compound & symmetry & case & theory & result & experimental value \\
\hline
Sr4TeSe3 & Pm-3m & - & PBEsol & ΔH$_f$ -1.95 eV/atom & - \\
ZrSiC$_2$ & #160 & in the TiSiC$_2$ lattice & PBEsol & mean nearest-neighbour (NN) spacing 1.888 Å; mean Zr-site bond distance (CN = 4) 2.061 Å & - \\
AlB2-type tantalum diboride & #191 & - & PBEsol & unit cell dimension a 3.085 Å; lattice constant c 3.294 Å; density ρ 12.39 g/cc; mean nearest-neighbour (NN) spacing 1.996 Å; average distance between Ta and its 12 nearest neighbours 2.426 Å & a = 3.098, c = 3.225 Å (C32 (AlB2 type)), density 12.58 g/cm³ \\
ScMg$_3$B$_8$ & #191 & - & PBEsol & Debye temperature from elastic constants 1078 K & - \\
α-titanium & #194 & - & r2SCAN & volume 17.3 A^3/atom & volume 17.66 Å³/atom (diffraction) \\
NaHF2 & R-3m & - & PBEsol & C$_{33}$ 98.81 GPa; C$_{44}$ 5.85 GPa; ν$_H$ 0.361; speed of sound (longitudinal, polycrystalline) 4.768 km/s; isotropic aggregate V$_S$ 2.226 km/s; Debye temperature from elastic constants 326.7 K & - \\
A15 Mo$_3$Ge & - & - & PET-OMAD-S (machine-learned potential) & speed of sound (longitudinal, polycrystalline) 6.246 km/s; isotropic aggregate V$_S$ 3.463 km/s; Debye temperature from elastic constants 468.2 K & Debye temperature 510 K (polycrystal, calorimetric, low-temperature specific heat) \\
ordered K$_{0.75}$Na$_{1.25}$S & #215 & - & PBEsol & largest normal-mode wavenumber at the simulation cell's Brillouin-zone center 208.1 cm^-1 & - \\